Simulation summary

Formula & Symmetry & System & Functional & Remark & Result & experiment \\
\hline
2H-MoS2 & P63/mmc & - & DD-RSH-CAM & - & calculated widest gap near the Fermi level 1.480 eV; calculated gap between filled and empty levels 1.480 eV & - \\
Ge$_2$ZrF$_8$ & C2/m, no. 12 & O$_{\mathrm{F}}$ center (site 3 of 3), 1-in-32 replacement & HSE06 & doubtful & calculated widest gap near the Fermi level 2.426 eV & - \\
Rb$_4$KNaSb$_2$ & P-6m2, no. 187 & As$_{\mathrm{Sb}}$ center (next to 3 K and 8 Rb), 1-in-8 replacement & HSEsol & - & calculated widest gap near the Fermi level 0.607 eV; calculated gap between filled and empty levels 0.607 eV & - \\
Ti$_2$Sn$_2$S$_5$Se$_3$ & Cm, no. 8 & N$_{\mathrm{S}}$ center (site 3 of 4), 1-in-10 replacement & HSE06 & - & calculated widest gap near the Fermi level 0.312 eV; calculated gap between filled and empty levels 0.000 eV & - \\
Cs$_2$ThCl$_6$ & Fm-3m, no. 225 & Rb$_{\mathrm{Cs}}$ center, 1-in-8 replacement & PBEsol & - & calculated widest gap near the Fermi level 4.889 eV; calculated gap between filled and empty levels 4.889 eV & - \\
wurtz-stannite Cu$_2$HgSiS$_4$ & - & - & DD-r²SCANH+SOC & - & calculated widest gap near the Fermi level 1.586 eV; calculated gap between filled and empty levels 1.586 eV & - \\
copper(I) tetracyanoborate & P-43m, no. 215 & Cd$_{\mathrm{Cu}}$ center, 1-in-4 replacement & AM05 & - & calculated widest gap near the Fermi level 2.920 eV; calculated gap between filled and empty levels 0.000 eV & - \\
Mg$_2$GaAl$_3$O$_8$ & R3m, no. 160 & neutral Al$_{\mathrm{Mg}}$ center (4-fold site), 56-atom simulation cell & HSE06 & - & calculated widest gap near the Fermi level 5.304 eV; calculated gap between filled and empty levels 0.000 eV & - \\
TlSnGaF$_6$ & P3, no. 143 & - & LDA & - & calculated widest gap near the Fermi level 4.102 eV; calculated gap between filled and empty levels 4.102 eV & - \\
Cs$_2$TaOCl$_5$ & I4mm, no. 107 & - & r²SCAN+D3(BJ) & - & calculated widest gap near the Fermi level 3.146 eV; calculated gap between filled and empty levels 3.146 eV & - \\
lanthanum fluorosulfide & Pnma, no. 62 & Se$_{\mathrm{S}}$ center, 25% Se substitution & DD-r²SCANH & - & calculated widest gap near the Fermi level 4.540 eV; calculated gap between filled and empty levels 4.540 eV & undoped LaSF (P4/nmm): band gap = 2.71 eV (powder, diffuse reflectance) \\
CsC2N2I3 & Pmmn & - & PBEsol & - & calculated widest gap near the Fermi level 3.427 eV; calculated gap between filled and empty levels 3.427 eV & - \\